tetragonal CaPbTe2 in P4/mmm by PET-OMAD-S (machine-learned potential) → arithmetic mean of the Voigt and Reuss shear moduli 21.75 GPa, polycrystalline Young's modulus (Hill) 55.42 GPa, second-order elastic constant C11 69.01 GPa, second-order elastic constant C12 42.39 GPa, second-order elastic constant C13 10.23 GPa, second-order elastic constant C33 103.8 GPa
orthorhombic Fe2PtNi in Pmmm by SevenNet-l3i5 (machine-learned potential) (remark: doubtful: it relaxed to a cell whose proportions differ from the given one's by over 8%) → arithmetic mean of the Voigt and Reuss shear moduli 68.36 GPa, polycrystalline Young's modulus (Hill) 180.7 GPa, Poisson's ratio from the Hill-averaged bulk and shear moduli 0.322, longitudinal acoustic velocity (polycrystalline average) 4.691 km s⁻¹, transverse sound velocity vt of the polycrystalline aggregate 2.403 km s⁻¹, elastic Debye temperature θD 342.4 K
6R-calcium digermanide by LDA → arithmetic mean of the Voigt and Reuss shear moduli 37.79 GPa, polycrystalline Young's modulus (Hill) 92.90 GPa, second-order elastic constant C11 112.2 GPa, second-order elastic constant C12 36.13 GPa, second-order elastic constant C13 33.00 GPa, second-order elastic constant C33 89.12 GPa
wurtzite GaAs in P63mc by r²SCAN → arithmetic mean of the Voigt and Reuss shear moduli 46.73 GPa, polycrystalline Young's modulus (Hill) 115.5 GPa, second-order elastic constant C11 140.6 GPa, second-order elastic constant C12 46.04 GPa, second-order elastic constant C13 27.03 GPa [experiment: GaAs (F-43m): Young's modulus 118 GPa; GaAs (phase not stated): shear modulus 46.6 GPa (isotropic average)]
Ca2Nb2O7 in Cmc21 by SevenNet-l3i5 (machine-learned potential) → arithmetic mean of the Voigt and Reuss shear moduli 46.39 GPa, polycrystalline Young's modulus (Hill) 120.5 GPa, Poisson's ratio from the Hill-averaged bulk and shear moduli 0.299, longitudinal acoustic velocity (polycrystalline average) 6.207 km s⁻¹, transverse sound velocity vt of the polycrystalline aggregate 3.321 km s⁻¹, elastic Debye temperature θD 463.0 K
tetragonal Cu4WO4 in I4/mmm by MACE-MPA-0 (machine-learned potential) → arithmetic mean of the Voigt and Reuss shear moduli 44.66 GPa, polycrystalline Young's modulus (Hill) 119.5 GPa, second-order elastic constant C11 140.1 GPa, second-order elastic constant C12 88.15 GPa, second-order elastic constant C13 117.3 GPa, second-order elastic constant C33 264.4 GPa
tetragonal YScGa2N4 in I-4 by PET-OMat-S+D3(BJ) (machine-learned potential) → arithmetic mean of the Voigt and Reuss shear moduli 43.26 GPa, polycrystalline Young's modulus (Hill) 117.8 GPa, second-order elastic constant C11 199.2 GPa, second-order elastic constant C12 116.5 GPa, second-order elastic constant C13 127.6 GPa, second-order elastic constant C33 147.6 GPa
PtIrGeSi in P4mm by PET-OMat-S (machine-learned potential) → arithmetic mean of the Voigt and Reuss shear moduli 48.56 GPa, polycrystalline Young's modulus (Hill) 133.8 GPa, second-order elastic constant C11 199.3 GPa, second-order elastic constant C12 187.7 GPa, second-order elastic constant C13 137.2 GPa, second-order elastic constant C33 341.7 GPa
orthorhombic PNbO4 in Cmcm by r²SCAN+D3(BJ)-ATM → arithmetic mean of the Voigt and Reuss shear moduli 89.75 GPa, polycrystalline Young's modulus (Hill) 224.2 GPa
monoclinic YSc2Al3N6 in Cm by PET-OMat-S (machine-learned potential) → arithmetic mean of the Voigt and Reuss shear moduli 102.1 GPa, polycrystalline Young's modulus (Hill) 254.6 GPa, Poisson's ratio from the Hill-averaged bulk and shear moduli 0.246, longitudinal acoustic velocity (polycrystalline average) 8.242 km s⁻¹, transverse sound velocity vt of the polycrystalline aggregate 4.782 km s⁻¹, elastic Debye temperature θD 718.1 K
rocksalt scandium monosulfide in Fm-3m by MACE-MPA-0 (machine-learned potential) → arithmetic mean of the Voigt and Reuss shear moduli 62.18 GPa, polycrystalline Young's modulus (Hill) 155.8 GPa, second-order elastic constant C11 262.7 GPa, second-order elastic constant C12 26.52 GPa, second-order elastic constant C44 39.26 GPa, Poisson's ratio from the Hill-averaged bulk and shear moduli 0.253
monoclinic In3Ga3AsSb5 in Cm by PET-OMAD-S (machine-learned potential) → arithmetic mean of the Voigt and Reuss shear moduli 22.74 GPa, polycrystalline Young's modulus (Hill) 58.66 GPa
wurtzite cadmium sulphide in P63mc by GGA-PBEsol → arithmetic mean of the Voigt and Reuss shear moduli 15.71 GPa, polycrystalline Young's modulus (Hill) 43.31 GPa, second-order elastic constant C11 82.23 GPa, second-order elastic constant C12 51.70 GPa, second-order elastic constant C13 44.73 GPa [experiment: shear modulus 15 GPa (hexagonal, 293 K, polycrystal average from single-crystal data), Young's modulus 42 GPa, C11 90.7 GPa, C12 58.1 GPa (hexagonal, single crystal, constant electric field), C13 47.3 GPa (greenockite, single crystal, 298 K)]
Ni4ZnPb in P-6m2 by PET-OMat-S (machine-learned potential) → arithmetic mean of the Voigt and Reuss shear moduli 27.51 GPa, polycrystalline Young's modulus (Hill) 77.35 GPa, second-order elastic constant C11 206.1 GPa, second-order elastic constant C12 156.9 GPa, second-order elastic constant C13 64.37 GPa, second-order elastic constant C33 251.9 GPa
rhombohedral ordered Zn0.5Cd0.5Ga0.5In1.5O4 in R3m by MACE-MPA-0 (machine-learned potential) → arithmetic mean of the Voigt and Reuss shear moduli 49.21 GPa, polycrystalline Young's modulus (Hill) 131.4 GPa, second-order elastic constant C11 210.2 GPa, second-order elastic constant C12 102.7 GPa, second-order elastic constant C13 88.49 GPa, second-order elastic constant C33 213.1 GPa
orthorhombic Cd3CoS4 in Amm2 by PET-OMat-S (machine-learned potential) → arithmetic mean of the Voigt and Reuss shear moduli 21.19 GPa, polycrystalline Young's modulus (Hill) 56.57 GPa, Poisson's ratio from the Hill-averaged bulk and shear moduli 0.335, longitudinal acoustic velocity (polycrystalline average) 4.339 km s⁻¹, transverse sound velocity vt of the polycrystalline aggregate 2.163 km s⁻¹, elastic Debye temperature θD 250.4 K
cubic NaMg4Sc in F-43m by SevenNet-0 (machine-learned potential) → arithmetic mean of the Voigt and Reuss shear moduli 13.69 GPa, polycrystalline Young's modulus (Hill) 36.40 GPa, second-order elastic constant C11 53.09 GPa, second-order elastic constant C12 26.77 GPa, second-order elastic constant C44 14.05 GPa, Poisson's ratio from the Hill-averaged bulk and shear moduli 0.329
rhombohedral CuTaO3 in R-3c by MACE-MPA-0 (machine-learned potential) → arithmetic mean of the Voigt and Reuss shear moduli 71.90 GPa, polycrystalline Young's modulus (Hill) 193.2 GPa, max. Γ phonon freq. (computed cell) 809.2 cm-1, Poisson's ratio from the Hill-averaged bulk and shear moduli 0.343, longitudinal acoustic velocity (polycrystalline average) 5.942 km s⁻¹, transverse sound velocity vt of the polycrystalline aggregate 2.902 km s⁻¹
monoclinic ScGaO3 in C2/m by SevenNet-l3i5 (machine-learned potential) → arithmetic mean of the Voigt and Reuss shear moduli 63.47 GPa, polycrystalline Young's modulus (Hill) 166.1 GPa
HfZr2N3 in P63/mmc by PET-OMat-S (machine-learned potential) → arithmetic mean of the Voigt and Reuss shear moduli 140.3 GPa, polycrystalline Young's modulus (Hill) 351.2 GPa, energy relative to the P-6m2 ordering 0.039 meV atom⁻¹, Poisson's ratio from the Hill-averaged bulk and shear moduli 0.252, longitudinal acoustic velocity (polycrystalline average) 6.747 km s⁻¹, transverse sound velocity vt of the polycrystalline aggregate 3.887 km s⁻¹
CsCl-type SiRu by GGA-PBE → arithmetic mean of the Voigt and Reuss shear moduli 107.6 GPa, polycrystalline Young's modulus (Hill) 283.1 GPa, second-order elastic constant C11 503.0 GPa, second-order elastic constant C12 130.7 GPa, second-order elastic constant C44 73.34 GPa, Poisson's ratio from the Hill-averaged bulk and shear moduli 0.315
Sb7As in R3m by GGA-PBE → arithmetic mean of the Voigt and Reuss shear moduli 21.12 GPa, polycrystalline Young's modulus (Hill) 52.58 GPa, second-order elastic constant C11 85.08 GPa, second-order elastic constant C12 24.03 GPa, second-order elastic constant C13 22.12 GPa, second-order elastic constant C33 34.05 GPa
Zn2SeO in P3m1 by MACE-MPA-0 (machine-learned potential) → arithmetic mean of the Voigt and Reuss shear moduli 16.30 GPa, polycrystalline Young's modulus (Hill) 45.41 GPa, second-order elastic constant C11 88.73 GPa, second-order elastic constant C12 71.03 GPa, second-order elastic constant C13 47.25 GPa, second-order elastic constant C33 130.7 GPa
CdMg3O4 in Cm by SevenNet-0 (machine-learned potential) → arithmetic mean of the Voigt and Reuss shear moduli 36.36 GPa, polycrystalline Young's modulus (Hill) 97.91 GPa, Poisson's ratio from the Hill-averaged bulk and shear moduli 0.346, longitudinal acoustic velocity (polycrystalline average) 6.324 km s⁻¹, transverse sound velocity vt of the polycrystalline aggregate 3.066 km s⁻¹, elastic Debye temperature θD 432.1 K